C6H10N6O4 (P-1): theory against experiment

Volume. Calculations give 8.47 Å³/atom with r2SCAN+rVV10. In the lab it is 9.12 Å³/atom (298 K, diffraction).